Simulation summary

1. gamma-SnF2 (space group P41212): DFT (r2SCAN) calculated band gap 3.66 eV
2. La<sub>2</sub>O<sub>9</sub>Ti<sub>3</sub> (space group C2/m): DFT (r2SCAN) calculated band gap 2.48 eV
3. ordered Mg<sub>0.75</sub>Hg<sub>0.25</sub>Te (space group P-43m): r²SCAN+rVV10 calculated band gap 1.56 eV
4. K2ThTeO6 (space group Fm-3m): DFT (r2SCAN) calculated band gap 3.97 eV
5. NaO<sub>3</sub>RbTi (space group C2/c): DFT (r2SCAN) calculated band gap 4.07 eV
6. hexagonal Br<sub>3</sub>La: r²SCAN+rVV10 calculated band gap 3.61 eV; vs experiment: band gap 5.9 eV
7. BaIrO<sub>3</sub> (space group C2/c): DFT (r2SCAN) calculated band gap 0.00 eV; vs experiment: BaIrO3 (9R, C2/m): optical gap 0.15 eV (single crystal, approximate, gap opening below the 180 K magnetic transition)
8. BaNiTeO6 (space group P312): r²SCAN+U calculated band gap 1.89 eV
9. BBe<sub>2</sub>FO<sub>3</sub> (space group R-3c): DFT (r2SCAN) calculated band gap 6.87 eV
10. Ag<sub>6</sub>Au<sub>12</sub>Sb (space group R-3): DFT (r2SCAN) calculated band gap 0.00 eV
11. Ba<sub>2</sub>CoO<sub>4</sub> (space group P2<sub>1</sub>/c): r²SCAN+U calculated band gap 1.81 eV
12. rhombohedral BaCN<sub>2</sub>: DFT (r2SCAN) calculated band gap 2.58 eV
13. quadruple perovskite Cu<sub>3</sub>Fe<sub>4</sub>O<sub>12</sub>Sm: r²SCAN+U (remark: 4f levels left out) calculated band gap 1.00 eV
14. C15 Ni<sub>2</sub>Yb: DFT (r2SCAN) calculated band gap 0.00 eV; vs experiment: band gap 0 eV (a metal, no gap)
15. La<sub>3</sub>O<sub>3</sub>S (space group R-3): DFT (r2SCAN) calculated band gap 0.41 eV
16. Ba<sub>4</sub>SnTe<sub>5</sub> (space group I4): r²SCAN+rVV10 calculated band gap 1.95 eV
17. Ag<sub>2</sub>F<sub>7</sub>GaMg weberite: DFT (r2SCAN) calculated band gap 2.21 eV
18. Y3NbO7 (space group C2221): DFT (r2SCAN) calculated band gap 3.35 eV
19. Al<sub>4</sub>LaRhSi<sub>2</sub> (space group P4/mmm): DFT (r2SCAN) calculated band gap 0.00 eV
20. B<sub>4</sub>Ca<sub>3</sub>H<sub>12</sub>O<sub>3</sub> (space group Cmc2<sub>1</sub>): DFT (r2SCAN) calculated band gap 5.22 eV
21. DySe<sub>2</sub> (space group P4/nmm): DFT (r2SCAN) (remark: 4f levels left out) calculated band gap 0.00 eV
22. B<sub>2</sub>S<sub>4</sub>Sr (space group P2<sub>1</sub>/c): DFT (r2SCAN) calculated band gap 3.12 eV
23. Al<sub>2</sub>F<sub>2</sub>K<sub>2</sub>O<sub>3</sub> (space group C2/m): DFT (r2SCAN) calculated band gap 4.80 eV
24. AuGeLu (space group P6<sub>3</sub>mc): DFT (r2SCAN) calculated band gap 0.00 eV
25. K2Mn3Cl8 (space group C2/m): r²SCAN+U+rVV10 calculated band gap 4.30 eV
26. SrZrF6 (space group Cmme): DFT (r2SCAN) calculated band gap 7.19 eV
27. LiMnO<sub>2</sub> (space group Pmmn): r²SCAN+U calculated band gap 1.86 eV
28. AgHgAsS3 (space group Cc): DFT (r2SCAN) calculated band gap 1.51 eV; vs experiment: band gap 1.9 eV (powder)
29. CrMnO<sub>6</sub>Y<sub>2</sub> (space group P2<sub>1</sub>/c): r²SCAN+U calculated band gap 1.33 eV
30. Al<sub>3</sub>Pt<sub>2</sub> (space group P-3m1): DFT (r2SCAN) calculated band gap 0.00 eV
31. Sc<sub>6</sub>Se<sub>5</sub>Si (space group C2/m): DFT (r2SCAN) calculated band gap 0.00 eV
32. TmAl3(BO3)4 (space group R32): DFT (r2SCAN) (remark: 4f levels left out) calculated band gap 6.41 eV